First-principles data

PBE0@PBE predicts that Au2WS4 [P-42m] (-3% uniaxial strain along [110]) has a computed VBM–CBM gap of 1.86 eV. PBE predicts that orthorhombic GeTi₂O₆ [C222, no. 21] has a computed VBM–CBM gap of 3.66 eV. HSE06@PBE gives Nb2O5 [Pmm2] a computed VBM–CBM gap of 3.32 eV. In experiments on Nb2O5 (phase not stated), the band gap is 3.4 eV (n-type). HSE06 predicts that tetragonal Zn₄RbAs₃ [P4/mmm, no. 123] (-0.8% strain applied along the [110] axis) has a computed VBM–CBM gap of 0.71 eV. In the lab, unstrained Zn4RbAs3 (P4/mmm) shows a band gap of 0.58 eV (polycrystal, Arrhenius fit of intrinsic resistivity above 595 K). rev-vdW-DF2 predicts that orthorhombic MoHfAg₂F₁₂ [Cmmm, no. 65] (under an applied pressure of 3 GPa) (remark: doubtful: the gap is so narrow that the bands may be crossed or inverted) has a computed VBM–CBM gap of 0.03 eV. GW (G0W0 from PBE) gives cubic Si₃C₅ [P4̄3m, no. 215] a computed VBM–CBM gap of 2.14 eV. HSE06@PBE predicts that InGaP2 [Cm] has a computed VBM–CBM gap of 1.86 eV. In the lab, Ga0.5In0.5P (alloy, F-43m) shows a band gap of 1.9 eV (298 K, direct, random alloy (disordered Ga/In)). HSE06@PBE predicts that tetragonal PbSrBr₄ [P4/nmm, no. 129] has a computed VBM–CBM gap of 3.53 eV.